When a GaPdLi(01-12) slab (P-3m1) is calculated with r2SCAN, the γ_surf is 1.01 J/m².
We ran r2SCAN+U on Ti3Mn4Ge2O18 (C2/m) and found that its net spin moment is 0.00 μB per atom.
When a GaNi8Fe7(111) slab (I4/mmm) is calculated with r2SCAN, the γ_surf is 2.15 J/m².
We ran r2SCAN+rVV10 on GaTlLiSbO6 (R3) and found that its formation energy per atom is -1.64 eV/atom.
We ran HSE06 on CuCsPTe2Se (P21/c) and found that its calculated band gap is 1.96 eV.
Measurements on TaSi2 (P6222) find a work function of 4.71 eV (298 K). We ran r2SCAN on the (211) surface of TaSi2 (I4/mmm) and found that its work function Φ is 4.48 eV.
We ran r2SCAN on CrSi12As6 (R-3) and found that its bulk modulus is 48 GPa.
We ran phonons alone in PBEsol, at 300 K on Ga2Rh3Ca (P6/mmm) and found that its electron MFP at room temperature is 6.3 nm.
We ran r2SCAN on ZrNF (P21/c) and found that its mean atomic volume is 12.7 A^3/atom.
When BaLaNb2O3N3 (R3) is calculated with HSE06, the formation energy per atom is -2.12 eV/atom.
When a D024 Pt3Zr(10-11) slab is calculated with r2SCAN+rVV10, the γ_surf is 2.58 J/m².
When InAuTi (F-43m) (temperature: 300) is calculated with derived from AMSET without the carriers' screening of phonons (r2SCAN's bands fitted to HSE06's, with spin-orbit coupling), and from the phonons' Boltzmann equation (r2SCAN), the dimensionless figure of merit at 600 K, optimised over electron concentration, with the phonon thermal conductivity scaled from 300 K is 0.55.
When InSi8P (R3m) is calculated with HSE06, the net spin moment is 0.00 μB per atom.
We ran r2SCAN+rVV10 on ottemannite Sn2S3 and found that its G is 19 GPa and its E-modulus is 48 GPa.
Measurements on CuSc (Pm-3m) find a volume of 17.26 Å³/atom (diffraction). When CsCl-type CuSc is calculated with r2SCAN+rVV10, the mean atomic volume is 16.8 A^3/atom.
We ran r2SCAN+rVV10 on ScCdTe (P4/nmm) and found that its G is 28 GPa and its E-modulus is 73 GPa.
When ScNbC2 (R-3m) is calculated with PBEsol, the formation energy per atom is -0.68 eV/atom.
When TlSbTeO6 (Imma) is calculated with r2SCAN+rVV10, the mean atomic volume is 14.5 A^3/atom.
When an ordered Sb2Se2.5S0.5(11-20) slab (R3m) is calculated with r2SCAN+rVV10, the γ_surf is 0.44 J/m².
We ran r2SCAN+U on VCrO4 (Pnc2) and found that its formation energy per atom is -2.33 eV/atom.
As measured, GaPt (P213) has a formation enthalpy of -115 kJ/mol (give or take 0.024, by direct synthesis calorimetry). When GaPt (P63/mmc) is calculated with r2SCAN, the formation energy per atom is -0.71 eV/atom.
We ran HSE06+D3 on GaKSe2 (I-4m2) and found that its formation energy per atom is -1.07 eV/atom.
In the lab, Ti2BiKO6 (alloy, P4mm) shows a Young's modulus of 120 GPa (dynamic mechanical analysis). When Ti2BiKO6 (I4mm) is calculated with r2SCAN, the G is 32 GPa and the E-modulus is 82 GPa.
When Ga5Au3Ba2 (Ibam) is calculated with r2SCAN, the mean atomic volume is 22.6 A^3/atom.